{"compound": "HfTaSi₂C₄", "space_group": "P3m1, no. 156", "method": "SevenNet-0 (machine-learned potential)", "remark": "without LO-TO splitting", "highest zone-center phonon frequency [cm-1]": 832}
{"compound": "MoPdNi₂Ge₂", "space_group": "P4mm, no. 99", "system": "uniaxially strained by -0.5% along [001]", "method": "TASK", "density of states within about 0.2 eV of the Fermi level [states/eV per atom]": 0.755}
{"compound": "BeCdSi₂As₄", "space_group": "I-4, no. 82", "system": "uniaxially strained by -0.75% along [001]", "method": "HSE06", "lattice constant a [Å]": 5.604, "lattice constant c [Å]": 10.84, "density [g/cm³]": 4.654, "mean distance to the nearest neighbour [Å]": 2.355, "shortest distance from Si to its first shell of neighbours [Å]": 2.353, "longest distance from Si to its first shell of neighbours [Å]": 2.384}
{"compound": "AlB₂N₃", "space_group": "Imm2, no. 44", "method": "HSE06+BSE", "refractive index at 589 nm with excitons": 2.182}
{"compound": "WF₃ (tungsten trifluoride)", "space_group": "C2/m, no. 12", "system": "+2.4% biaxial strain parallel to (001)", "method": "HISS", "calculated smallest direct gap [eV]": 1.319}
{"compound": "InHf₄N₄", "space_group": "I4/m, no. 87", "method": "PBEsol", "lowest optical phonon at the zone centre (negative if imaginary) [cm⁻¹]": 37.27}
{"compound": "Sn₄SSeTe₂", "space_group": "R-3m, no. 166", "method": "r2SCAN", "remark": "without LO-TO splitting", "highest zone-center phonon frequency [cm-1]": 188}
{"compound": "ZnIn₄As₄S", "space_group": "R3m, no. 160", "method": "PET-OMat-S (machine-learned potential)", "volume [Å³/atom]": 28.0}
{"compound": "MgHfF₆", "space_group": "R-3, no. 148", "system": "with the lattice vectors of MgTiF₆", "method": "revPBE0+SOC", "lowest optical phonon at the zone centre (negative if imaginary) [cm⁻¹]": 73.85}
{"compound": "Cs₂O₈IBr", "space_group": "I-4m2, no. 119", "method": "LDA", "highest zone-centre vibration of the computed cell [cm⁻¹]": 844.4}
{"compound": "TaPt₂", "space_group": "Cmcm, no. 63", "experimental value": "volume = 15.90 Å³/atom (diffraction)", "method": "MS-B86bl", "volume [Å³/atom]": 15.9}
{"compound": "Ca3WO6", "space_group": "P21/c", "system": "+1.5% shear strain between [100] and [010]", "method": "r2SCAN+SOC", "calculated smallest direct gap [eV]": 3.774}
{"compound": "ScMnNi₄", "space_group": "F-43m, no. 216", "method": "r2SCAN", "lowest optical phonon at the zone centre (negative if imaginary) [cm⁻¹]": 119.0}
{"compound": "AuPt₂Zn", "space_group": "I-4m2, no. 119", "system": "-1% biaxial strain parallel to (001)", "method": "r2SCAN", "remark": "without LO-TO splitting", "highest zone-center phonon frequency [cm-1]": 174}
{"compound": "B20 PtAl", "system": "-1.6% biaxial strain parallel to (111)", "method": "CHGNet 0.3.0 (machine-learned potential)", "energy relative to the unstrained cell [meV/atom]": 3.301, "mean in-plane stress, positive in tension [GPa]": -2.182}
{"compound": "LaCo₂Ga", "space_group": "R-3m, no. 166", "method": "PBEsol", "remark": "without LO-TO splitting", "highest zone-center phonon frequency [cm-1]": 275}
{"compound": "FrTl2NbSe4", "space_group": "I-42m", "method": "DD-r2SCANH", "calculated band gap [eV]": 3.38}
{"compound": "MgH₄O₂Br₂", "space_group": "C2/m, no. 12", "method": "GW (G₀W₀@r2SCAN)", "calculated band gap [eV]": 7.46}
{"compound": "beta-MoSi2", "space_group": "P6222", "system": "-2.4% biaxial strain in the (10-10) plane", "method": "PBEsol", "energy relative to the unstrained cell [meV/atom]": 25.90, "mean in-plane stress, positive in tension [GPa]": -13.55}
{"compound": "LaAuAl", "space_group": "C2/m, no. 12", "method": "r2SCAN", "formation energy [eV/atom]": -0.72}
{"compound": "Ba3Al3Ge2SbO14", "space_group": "P321", "method": "PBEsol", "calculated band gap [eV]": 3.67}
{"compound": "BaNi₂P₂", "space_group": "I4/mmm, no. 139", "method": "HSE06", "remark": "doubtful: it relaxed to a cell whose proportions differ from the given one's by over 8%", "lowest optical phonon at the zone centre (negative if imaginary) [cm⁻¹]": -82.47}
{"compound": "Ba₃Ca₃Bi₂SbH₃", "space_group": "R32, no. 155", "method": "HSE06", "remark": "without LO-TO splitting", "highest zone-center phonon frequency [cm-1]": 773}
{"compound": "BaS₃ (barium trisulfide)", "space_group": "Aea2, no. 41", "system": "uniaxially strained by -2.4% along [010]", "experimental value": "BaS3 (P-421m): band gap = 2.51 eV (nanostructure, diffuse reflectance)", "method": "HSE06", "calculated band gap [eV]": 2.20}
{"compound": "NbNiRhAl₃", "space_group": "I4/mmm, no. 139", "method": "PBEsol", "bulk modulus [GPa]": 175}
{"compound": "ScWN₃", "space_group": "P2₁/m, no. 11", "method": "PET-OMAD-S (machine-learned potential)", "volume [Å³/atom]": 13.4}
{"compound": "cubic potassium tantalate", "system": "+3.6% [001]/[110] shear strain", "experimental value": "unstrained KTaO3 (Pm-3m): electronic permittivity = 4.592; unstrained KTaO3 (cubic perovskite, Pm-3m): refractive index = 2.24 (at 633 nm, 298 K)", "method": "LDA", "mean electronic relative permittivity": 5.536, "long-wavelength refractive index (mean over directions)": 2.353}
{"compound": "RbHg₂InSe₄", "space_group": "I222, no. 23", "method": "PBEsol", "volume [Å³/atom]": 31.2}
{"compound": "CsSiO6I", "space_group": "P312", "method": "r2SCAN", "formation energy [eV/atom]": -1.51}
{"compound": "MgSe", "space_group": "R3m", "system": "-1.6% uniaxial strain along [1-100]", "method": "PET-MAD-S 1.6+D3(BJ) (machine-learned potential)", "remark": "without LO-TO splitting", "highest zone-center phonon frequency [cm-1]": 326}
{"compound": "Zn2GeTe4", "space_group": "I-42m", "method": "MACE-MPA-0+D3(BJ) (machine-learned potential)", "shear modulus (Hill average) [GPa]": 12.47, "Young's modulus (Hill average) [GPa]": 33.08, "elastic constant C11 [GPa]": 40.54, "elastic constant C12 [GPa]": 24.60, "elastic constant C13 [GPa]": 29.38, "elastic constant C33 [GPa]": 39.01}
{"compound": "MgSc₂Se₂Te₂", "space_group": "P1, no. 1", "method": "PET-OMat-S (machine-learned potential)", "formation energy [eV/atom]": -1.14}